First-principles data

## WMo3S3Se5 [P3m1], +3% biaxial strain in the (0001) plane
PET-MAD-S 1.6+D3(BJ) (machine-learned potential) results
mean atomic volume: 20.5 Å³ per atom

## SnSiGe2 [P3m1]
GFN1-xTB (tight binding) results
mean atomic volume: 25.5 Å³ per atom

## Sn2GeSiO8 [Pmmm], -0.8% uniaxial strain along [100]
rigid-ion Morse (force field) results
mean atomic volume: 10.4 Å³ per atom

## HfZrN2 [P4/mmm], +3% biaxial strain in the (001) plane
GGA-PBEsol results
mean atomic volume: 12.2 Å³ per atom

## Nb4CN3 [P-3m1]
GGA-PBE results
mean atomic volume: 10.9 Å³ per atom

## PbCdI4 [P3m1], +1.2% biaxial strain in the (0001) plane
PBE+D3(BJ) results
mean atomic volume: 39.0 Å³ per atom

## CaCO3 [Pnma]
r²SCAN results
mean atomic volume: 12.5 Å³ per atom
observed: volume 11.35 Å³/atom (diffraction)

## La2S2Te [I4/mmm], at 6 GPa
PBE+D3 results
mean atomic volume: 26.3 Å³ per atom

## CuCd [Fd-3m]
PET-OMat-S (machine-learned potential) results
mean atomic volume: 16.5 Å³ per atom

## B2 RuAl
GGA-PBEsol results
mean atomic volume: 13.2 Å³ per atom
observed: volume 13.39 Å³/atom (diffraction)

## RuIrSi4 [R-3m], +1% biaxial strain in the (0001) plane
PET-MAD-S 1.6 (machine-learned potential) results
remark: doubtful: it relaxed to a cell whose proportions differ from the given one's by over 8%
mean atomic volume: 15.3 Å³ per atom

## RuFe2Pd [P4/mmm], at 4 GPa
GGA-PBEsol results
remark: doubtful
mean atomic volume: 12.7 Å³ per atom

## Mo2PtAg [Pmm2]
PET-OMat-S (machine-learned potential) results
mean atomic volume: 15.8 Å³ per atom

## BiSe [Fm-3m]
PBE+D4 results
mean atomic volume: 28.0 Å³ per atom
observed: volume 26.87 Å³/atom (diffraction)

## LiCdF3 [Pm-3m]
GGA-PBE results
mean atomic volume: 17.2 Å³ per atom

## HfTiN2 [P4/mmm]
vdW-DF results
mean atomic volume: 11.2 Å³ per atom

## HfZr2Ti2N5 [R-3m]
SevenNet-l3i5 (machine-learned potential) results
mean atomic volume: 11.2 Å³ per atom

## GeO2 [C2/c], +0.5% biaxial strain in the (001) plane
PET-OMAD-S (machine-learned potential) results
mean atomic volume: 16.0 Å³ per atom
observed: unstrained GeO2 (P42/mnm): volume 9.22 Å³/atom (diffraction)

## GeSc2TiO6 [R3]
RPBE results
mean atomic volume: 12.4 Å³ per atom

## HfSi5C4Ge2 [Pmm2], -0.8% biaxial strain in the (100) plane
PET-MAD-S 1.6 (machine-learned potential) results
mean atomic volume: 14.0 Å³ per atom

## Ga5P2As2Sb [I-4m2], +2.4% biaxial strain in the (001) plane
GFN1-xTB (tight binding) results
mean atomic volume: 24.9 Å³ per atom

## ZnS [P63mc], +0.75% uniaxial strain along [0001]
GGA-PBEsol results
mean atomic volume: 19.3 Å³ per atom
observed: unstrained ZnS (16-layer polytype, P63mc): volume 19.78 Å³/atom (diffraction)

## Cu2HgSiSe4 [I-4], at 1 GPa
GGA-PBEsol results
mean atomic volume: 21.8 Å³ per atom

## WTeO6 [P4mm]
PET-OMAD-S (machine-learned potential) results
mean atomic volume: 14.3 Å³ per atom